At the PBEsol level, SnTiC2 (R-3m) ((0001) biaxial strain, ε = -2.4%) shows a mean density of states in a window of roughly ±0.2 eV centred on E_F of 0.228 states/eV per atom, an avg. Fermi velocity v_F of 5.331 10⁵ m/s, a strain energy per atom of 21.70 meV atom⁻¹ and a ⟨σ_∥⟩ (tension positive) of -12.19 GPa.
At the PBE+D3(BJ) level, MgIn2SiO6 (P-6m2) (cell parameters taken from CdIn2SiO6) (remark: doubtful) shows a mean density of states in a window of roughly ±0.2 eV centred on E_F of 0.025 states/eV per atom.
According to PBEsol, HfNbAlC (P-3m1) (uniaxial strain ∥ [0001]: +3%, transverse dimensions constant) has a mean density of states in a window of roughly ±0.2 eV centred on E_F of 0.333 states/eV per atom, a strain energy per atom of 10.92 meV atom⁻¹ and an axial stress under uniaxial loading (tensile positive) of 7.825 GPa.
According to PBEsol, TiS (F-43m) has a mean density of states in a window of roughly ±0.2 eV centred on E_F of 1.384 states/eV per atom, an avg. Fermi velocity v_F of 2.529 10⁵ m/s, a spin polarization near E_F of 39.33 % and a maximum atom-resolved spin moment of 0.455 μ_B.
According to PBE, Ti3Ni3GeSi2 (P-62m) (pressurized to 12 GPa) has a mean density of states in a window of roughly ±0.2 eV centred on E_F of 0.589 states/eV per atom.
According to PBE+D3(BJ), MoVS2Se2 (P3m1) (-2.4% biaxial strain in the (0001) plane) (remark: doubtful: the average over energy may be far from the value at the Fermi level itself, and can even change the other way) has a mean density of states in a window of roughly ±0.2 eV centred on E_F of 0.311 states/eV per atom and a spin polarization near E_F of -17.15 %.
At the WC level, CoPtFe2 (P2/m) shows a mean density of states in a window of roughly ±0.2 eV centred on E_F of 1.026 states/eV per atom, an avg. Fermi velocity v_F of 2.697 10⁵ m/s, a spin polarization near E_F of -62.77 % and a maximum atom-resolved spin moment of 2.793 μ_B.
At the PBEsol level, IrCo7 (P-6m2) ((0001) biaxial strain, ε = -1.5%) shows a mean density of states in a window of roughly ±0.2 eV centred on E_F of 0.927 states/eV per atom, a spin polarization near E_F of -37.95 %, a maximum atom-resolved spin moment of 1.727 μ_B, a strain energy per atom of 10.21 meV atom⁻¹ and a ⟨σ_∥⟩ (tension positive) of -9.406 GPa.
At the MS2 level, Re3Ir (I4/mmm) (ε_biax = +2% in the (001) plane, all other strains zero) shows a mean density of states in a window of roughly ±0.2 eV centred on E_F of 0.797 states/eV per atom and an avg. Fermi velocity v_F of 5.414 10⁵ m/s.
At the LDA level, D03 Ni3Sn shows a mean density of states in a window of roughly ±0.2 eV centred on E_F of 0.721 states/eV per atom and an avg. Fermi velocity v_F of 4.597 10⁵ m/s.
At the r2SCAN level, PtNiGeSi (P21/m) (uniaxial strain ∥ [010]: +3%, transverse dimensions constant) shows a mean density of states in a window of roughly ±0.2 eV centred on E_F of 0.357 states/eV per atom, a strain energy per atom of 8.450 meV atom⁻¹ and an axial stress under uniaxial loading (tensile positive) of 6.097 GPa.
At the PBE level, AuTe2Cl (Cmcm) (remark: doubtful) shows a mean density of states in a window of roughly ±0.2 eV centred on E_F of 0.104 states/eV per atom.
At the PBEsol level, Au4Li (R-3m) ((0001) biaxial strain, ε = -0.5%) shows a mean density of states in a window of roughly ±0.2 eV centred on E_F of 0.281 states/eV per atom.
At the PBEsol level, SrSnPb2 (P4/mmm) (pressurized to 0.5 GPa) (remark: doubtful) shows a mean density of states in a window of roughly ±0.2 eV centred on E_F of 0.348 states/eV per atom and an avg. Fermi velocity v_F of 4.863 10⁵ m/s.
At the revTPSS level, WMo2C3 (P-6m2) (+2% [1-100] uniaxial strain) shows a mean density of states in a window of roughly ±0.2 eV centred on E_F of 0.198 states/eV per atom, a strain energy per atom of 7.429 meV atom⁻¹ and an axial stress under uniaxial loading (tensile positive) of 11.56 GPa.
At the PBE level, Mo2Ru3Ag3 (Amm2) (under +3.6% shear between [001] and [010]) shows a mean density of states in a window of roughly ±0.2 eV centred on E_F of 0.671 states/eV per atom.
According to PBE, TiCrAlC (P-3m1) ((0001) biaxial strain, ε = -1%) has a mean density of states in a window of roughly ±0.2 eV centred on E_F of 0.493 states/eV per atom, a strain energy per atom of 2.666 meV atom⁻¹ and a ⟨σ_∥⟩ (tension positive) of -3.390 GPa.
At the PBE level, VGeSi (F222) ((010) biaxial strain, ε = +0.8%) shows a mean density of states in a window of roughly ±0.2 eV centred on E_F of 0.653 states/eV per atom, a strain energy per atom of 2.135 meV atom⁻¹ and a ⟨σ_∥⟩ (tension positive) of 2.925 GPa.
At the PW91 level, LaSnRuTiO6 (F-43m) shows a mean density of states in a window of roughly ±0.2 eV centred on E_F of 0.347 states/eV per atom, a spin polarization near E_F of -62.76 % and a maximum atom-resolved spin moment of 0.679 μ_B.
According to PBE, PdAu2In3 (R3m) ((0001) biaxial strain, ε = +1.5%) has a mean density of states in a window of roughly ±0.2 eV centred on E_F of 0.411 states/eV per atom and a ⟨σ_∥⟩ (tension positive) of 1.350 GPa.
At the PBE level, In2TeS (R-3m) (pressurized to 1.5 GPa) shows a mean density of states in a window of roughly ±0.2 eV centred on E_F of 0.500 states/eV per atom and an avg. Fermi velocity v_F of 7.149 10⁵ m/s.
At the PBEsol level, BaHfH6 (C2/m) shows a mean density of states in a window of roughly ±0.2 eV centred on E_F of 0.019 states/eV per atom.
At the PBEsol level, B2 NiMn (Pm-3m) shows a mean density of states in a window of roughly ±0.2 eV centred on E_F of 0.777 states/eV per atom, a spin polarization near E_F of -64.32 %, a Hill shear modulus of 44.70 GPa, a Young's modulus (Voigt–Reuss–Hill average) of 123.7 GPa, a maximum atom-resolved spin moment of 3.338 μ_B and a polycrystalline Poisson's ratio ν (Hill average) of 0.383.
According to rev-vdW-DF2, Pt2SSe3 (P3m1) (remark: doubtful) has a mean density of states in a window of roughly ±0.2 eV centred on E_F of 0.146 states/eV per atom.
At the PBE level, HfWTi2C4 (C2/m) (under +1.8% shear between [100] and [010]) shows a mean density of states in a window of roughly ±0.2 eV centred on E_F of 0.304 states/eV per atom, a strain energy per atom of 2.404 meV atom⁻¹ and a shear stress τ of 3.973 GPa.
According to PBE, HfTi4N5 (R-3m) has a mean density of states in a window of roughly ±0.2 eV centred on E_F of 0.417 states/eV per atom, a Hill shear modulus of 177.7 GPa, a Young's modulus (Voigt–Reuss–Hill average) of 436.3 GPa, a single-crystal elastic constant C11 of 491.4 GPa, a single-crystal elastic constant C12 of 134.0 GPa and a single-crystal elastic constant C13 of 169.9 GPa. Experimentally, Ti0.8Hf0.2N (alloy, Fm-3m) has a Young's modulus of 447 GPa (film, Berkovich nanoindentation).
At the PBEsol level, TiAg3 (Pm-3m) (remark: doubtful) shows a mean density of states in a window of roughly ±0.2 eV centred on E_F of 1.379 states/eV per atom, a single-crystal elastic constant C11 of 119.7 GPa, a single-crystal elastic constant C12 of 110.0 GPa, a maximum atom-resolved spin moment of 1.288 μ_B and a polycrystalline Poisson's ratio ν (Hill average) of 0.417.
At the LAK level, Ac2ZnGe (Fm-3m) shows a mean density of states in a window of roughly ±0.2 eV centred on E_F of 0.699 states/eV per atom and an avg. Fermi velocity v_F of 4.507 10⁵ m/s.
According to PBEsol, GaSb (P4/mmm) has a mean density of states in a window of roughly ±0.2 eV centred on E_F of 0.462 states/eV per atom.
At the r2SCAN level, In3NPAs (P3m1) shows a mean density of states in a window of roughly ±0.2 eV centred on E_F of 0.094 states/eV per atom, a Hill shear modulus of 29.21 GPa, a Young's modulus (Voigt–Reuss–Hill average) of 77.42 GPa, a single-crystal elastic constant C11 of 112.3 GPa, a single-crystal elastic constant C12 of 52.76 GPa and a single-crystal elastic constant C13 of 47.12 GPa.
At the PBEsol level, Co2NiSi6 (P-3m1) ((0001) biaxial strain, ε = -1.2%) shows a mean density of states in a window of roughly ±0.2 eV centred on E_F of 0.236 states/eV per atom and a ⟨σ_∥⟩ (tension positive) of -4.348 GPa.
According to PW91, CoAgZn2 (P4/mmm) ((001) biaxial strain, ε = +1%) (remark: doubtful) has a mean density of states in a window of roughly ±0.2 eV centred on E_F of 0.481 states/eV per atom.